Task: estimate the HSE06 result for In5P2As3 (space group I-4m2) (+1.6% biaxial strain in the (110) plane).
Answer: cell volume per atom 28 Å³ per atom

Task: estimate the r2SCAN result for Ga3AlBAs5 (space group #160) (remark: doubtful: the gap is so narrow that the bands may be inverted).
Answer: CBM effective mass 0.09 m_0

Q: What does sX-LDA give for In6NP4As (space group #156)?
A: The computed electronic band gap is 0.0 eV.

Q: What does PBEsol give for Ni5Ag3 (space group #69) (-3.6% [100] uniaxial strain, lateral dimensions fixed)?
A: The N(E) within ~0.2 eV of E_F is 1.353 states/eV per atom, the degree of spin polarisation around E_F is -62.50 %, the largest single-site spin moment (m_max) is 0.459 μ_B, the E(ε) − E(0) is 16.76 meV per atom and the uniaxial tensile stress (negative in compression) is -12.48 GPa.

Q: What does LDA+SOC give for WTa (space group #67) (at the lattice parameters of WMo)?
A: The N(E) within ~0.2 eV of E_F is 0.638 states/eV per atom.

Task: estimate the PET-OMat-S (machine-learned potential) result for LaCa6 (space group #148).
Answer: E_f 0.0 eV per atom

Task: estimate the CHGNet 0.3.0+D3(BJ) (machine-learned potential) result for C2H6Zn (space group #14) (under 2 GPa) (remark: doubtful: it relaxed to a cell whose proportions differ from the given one's by over 8%).
Answer: cell volume per atom 8 Å³ per atom
As measured, C2H6Zn (P21/c) at ambient pressure has a volume of 10.61 Å³/atom (150 K, diffraction).

Task: estimate the PBEsol result for Sr2La2CuW2O12 (space group #166).
Answer: net magnetic moment μ 0.1 Bohr magnetons per atom

Task: estimate the r2SCAN result for VNi (space group P4/mmm) (-0.5% uniaxial strain along [001]).
Answer: mean transverse normal strain 0.154 %

Q: What does PET-OMat-S (machine-learned potential) give for Fe2Co3Cu3 (space group P-4m2)?
A: The min. optical phonon freq. at Γ (imag. as negative) is 138.8 cm-1.

Q: What does r2SCAN give for LuZrSbO6 (space group #149) (remark: without LO-TO splitting)?
A: The top zone-centre optical mode is 673 cm-1.

Q: What does optB88-vdW give for WNi7 (space group Fm-3m)?
A: The net magnetic moment μ is 0.0 Bohr magnetons per atom.

Q: What does BEEF-vdW give for TiAsTe4 (space group #10)?
A: The R(589 nm) is 39.24 %, the optical constant n at 589 nm is 3.341, the k at 589 nm is 1.775, the optical constant n at 193 nm is 1.511 and the k at 193 nm is 1.030.

Q: What does HSE06 give for LaScO2Se (space group Cmcm)?
A: The longest center-to-vertex distance in the La coordination polyhedron is 2.400 angstrom.

Q: What does PET-OMat-S (machine-learned potential) give for Ca2Rh3Pt (space group R-3m) (at 2.5 GPa)?
A: The cell volume per atom is 18 Å³ per atom.

Task: estimate the HSE06 result for Pb4Mg2Se5Te (space group #164) ((11-20)-plane biaxial strain: -1.2%).
Answer: CBM effective mass 0.24 m_0

Q: What does PBEsol+SOC give for diiron boride (space group #140)?
A: The computed electronic band gap is 0.0 eV.
In the lab, it shows a band gap of 0 eV (a metal, no gap).

Task: estimate the PET-OMAD-S (machine-learned potential) result for Ag3TlTiS4 (space group P-43m).
Answer: incompressibility 42 GPa

Task: estimate the r2SCAN result for FeCoSi (space group #62) ((010)-plane biaxial strain: +1.2%).
Answer: net magnetic moment μ 0.9 Bohr magnetons per atom

Task: estimate the PBEsol result for CrNi2Al (space group Fm-3m).
Answer: cell volume per atom 12 Å³ per atom

Task: estimate the PBEsol result for Rb2HfCl4Br2 (space group #12) (at the lattice parameters of Cs2HfCl4Br2) (remark: doubtful).
Answer: CBM effective mass 1.85 m_0

Task: estimate the PBEsol result for Sc6FeAl2 (space group #189).
Answer: cell volume per atom 20 Å³ per atom

Q: What does PBEsol give for Co3Ni5Si4 (space group #156)?
A: The cell volume per atom is 11 Å³ per atom.

Task: estimate the r2SCAN result for MoAgCl6 (space group #148) (+2% [1-100] uniaxial strain, lateral dimensions fixed).
Answer: average distance from each atom to its closest neighbor 2.384 angstrom, shortest Cl nearest-neighbour distance 2.333 angstrom and longest center-to-vertex distance in the Cl coordination polyhedron 2.353 angstrom

Q: What does r2SCAN give for LaInCdTeSe2 (space group Pm)?
A: The average nearest-neighbor distance at the 4-coordinate Cd site is 2.782 angstrom.

Task: estimate the r2SCAN result for ZrIrCo (space group #74).
Answer: unit cell dimension a 4.911 angstrom, lattice parameter b 5.233 angstrom, length of lattice vector c 7.051 angstrom, mass per unit volume 12.55 g/cm^3, average distance from each atom to its closest neighbor 2.617 angstrom and shortest Co nearest-neighbour distance 2.456 angstrom

Task: estimate the MACE-MPA-0 (machine-learned potential) result for monoclinic iron(III) niobate (space group #13) ((001)-plane biaxial strain: -2%).
Answer: E(ε) − E(0) 8.304 meV per atom and half-trace of the in-plane stress tensor (compression negative) -6.028 GPa

Q: What does r2SCAN+rVV10 give for MnVSe3 (space group #11) ((001)-plane biaxial strain: +2.25%)?
A: The net magnetic moment μ is 0.0 Bohr magnetons per atom.

Task: estimate the HSE06 result for Hf4WSe8Te2 (space group P3m1).
Answer: computed electronic band gap 0.0 eV

Q: What does HSE06 give for sodium hexafluoroaluminate (space group #139)?
A: The computed smallest direct gap is 7.371 eV.

Q: What does HISS give for C4H14Br2CoN2O6 (space group #14) (remark: doubtful)?
A: The CBM effective mass is 8.29 m_0.

Q: What does r2SCAN give for Ga2AlSb2P (space group #44)?
A: The longitudinal sound velocity v_l (polycrystalline) is 4.977 km/s, the polycrystalline transverse sound velocity is 2.903 km/s and the elastic-constant Debye temperature T_D is 324.4 K.